{"compound": "rhombohedral SnSi3", "space_group": "R-3m, rhombohedral", "method": "r²SCAN", "remark": "without LO-TO splitting", "highest-frequency Γ mode without LO–TO splitting [cm⁻¹]": 500}
{"compound": "monoclinic silicon disulfide", "space_group": "P21/c, monoclinic", "measured": "SiS2 (bulk chain structure of edge-sharing tetrahedra, Ibam): highest zone-centre phonon = 630 cm⁻¹ (Raman)", "method": "revPBE+D3(BJ)", "remark": "without LO-TO splitting", "highest-frequency Γ mode without LO–TO splitting [cm⁻¹]": 597}
{"compound": "InGaSb2", "space_group": "P3m1", "method": "GGA-PBE", "remark": "without LO-TO splitting", "highest-frequency Γ mode without LO–TO splitting [cm⁻¹]": 196}
{"compound": "orthorhombic MnPtPdNi", "space_group": "Pmmm, orthorhombic", "method": "PET-OMat-S (machine-learned potential)", "remark": "without LO-TO splitting", "highest-frequency Γ mode without LO–TO splitting [cm⁻¹]": 233}
{"compound": "tetragonal Ga4Sb3Bi", "space_group": "P-4m2, tetragonal", "method": "SevenNet-l3i5 (machine-learned potential)", "remark": "without LO-TO splitting", "highest-frequency Γ mode without LO–TO splitting [cm⁻¹]": 175}
{"compound": "tetragonal Be3ZnO4", "space_group": "I-42m, tetragonal", "system": "+0.5% (001) biaxial strain", "method": "GGA-PBEsol", "remark": "without LO-TO splitting", "highest-frequency Γ mode without LO–TO splitting [cm⁻¹]": 780}
{"compound": "1T-titanium diselenide", "system": "-1.6% (0001) biaxial strain", "method": "PBE+D3(BJ)", "remark": "without LO-TO splitting", "highest-frequency Γ mode without LO–TO splitting [cm⁻¹]": 322}
{"compound": "GeZn2O3", "space_group": "C2", "method": "MACE-MPA-0 (machine-learned potential)", "remark": "without LO-TO splitting", "highest-frequency Γ mode without LO–TO splitting [cm⁻¹]": 600}
{"compound": "Bi2O2S", "space_group": "I4/mmm", "system": "on the lattice of Bi2O2Se", "method": "GGA-PBEsol", "remark": "without LO-TO splitting", "highest-frequency Γ mode without LO–TO splitting [cm⁻¹]": 430}
{"compound": "hexagonal Co7Sn4", "space_group": "P-6m2, hexagonal", "method": "PET-OMat-S (machine-learned potential)", "remark": "without LO-TO splitting", "highest-frequency Γ mode without LO–TO splitting [cm⁻¹]": 262}
{"compound": "trigonal InGaSSe", "space_group": "P3m1, trigonal", "system": "ε_biax = +3.6% in the (0001) plane, all other strains zero", "method": "MACE-MPA-0+D3(BJ) (machine-learned potential)", "remark": "without LO-TO splitting", "highest-frequency Γ mode without LO–TO splitting [cm⁻¹]": 273}
{"compound": "cubic NaCd2", "space_group": "Fd-3m, cubic", "method": "r²SCAN", "remark": "without LO-TO splitting", "highest-frequency Γ mode without LO–TO splitting [cm⁻¹]": 172}
{"compound": "trigonal Cd3SSeTe", "space_group": "P3m1, trigonal", "system": "ε_biax = +3% in the (0001) plane, all other strains zero", "method": "GGA-PBEsol", "remark": "without LO-TO splitting", "highest-frequency Γ mode without LO–TO splitting [cm⁻¹]": 252}
{"compound": "B2NP", "space_group": "P-6m2", "method": "rev-vdW-DF2", "remark": "without LO-TO splitting", "highest-frequency Γ mode without LO–TO splitting [cm⁻¹]": 1335}
{"compound": "SrAu2", "space_group": "P6/mmm", "system": "-1.5% biaxial strain in the (0001) plane, other dimensions held", "method": "GGA-PBE", "remark": "without LO-TO splitting", "highest-frequency Γ mode without LO–TO splitting [cm⁻¹]": 128}
{"compound": "HfSSe", "system": "two-dimensional (2D) nanosheet, ε_biax = +2.4% in plane", "method": "rSCAN", "remark": "without LO-TO splitting", "highest-frequency Γ mode without LO–TO splitting [cm⁻¹]": 298}
{"compound": "Hf4ZrC5", "space_group": "R-3m", "method": "PET-OMAD-S (machine-learned potential)", "remark": "without LO-TO splitting", "highest-frequency Γ mode without LO–TO splitting [cm⁻¹]": 666}
{"compound": "LuTaS4", "space_group": "P-4m2", "method": "GGA-PBEsol", "remark": "without LO-TO splitting", "highest-frequency Γ mode without LO–TO splitting [cm⁻¹]": 372}
{"compound": "monoclinic Ga4PAs2Sb", "space_group": "Cm, monoclinic", "method": "PET-MAD-S 1.6+D3(BJ) (machine-learned potential)", "remark": "without LO-TO splitting", "highest-frequency Γ mode without LO–TO splitting [cm⁻¹]": 347}
{"compound": "zinc-blende gallium antimonide", "space_group": "F-43m, cubic", "measured": "highest zone-centre phonon = 225.6 cm⁻¹ (zinc blende, Raman scattering)", "method": "LAK", "remark": "without LO-TO splitting", "highest-frequency Γ mode without LO–TO splitting [cm⁻¹]": 237}
{"compound": "monoclinic Si6C5", "space_group": "C2/m, monoclinic", "method": "MACE-MPA-0 (machine-learned potential)", "remark": "without LO-TO splitting", "highest-frequency Γ mode without LO–TO splitting [cm⁻¹]": 678}
{"compound": "hexagonal close-packed aluminum", "method": "rVV10", "remark": "without LO-TO splitting", "highest-frequency Γ mode without LO–TO splitting [cm⁻¹]": 310}
{"compound": "rock-salt VC", "space_group": "Fm-3m", "method": "GFN1-xTB (tight binding)", "remark": "without LO-TO splitting", "highest-frequency Γ mode without LO–TO splitting [cm⁻¹]": 429}
{"compound": "hexagonal InTaC2", "space_group": "P63mc, hexagonal", "system": "using the InVC2 cell parameters", "method": "GGA-PBEsol", "remark": "without LO-TO splitting", "highest-frequency Γ mode without LO–TO splitting [cm⁻¹]": 926}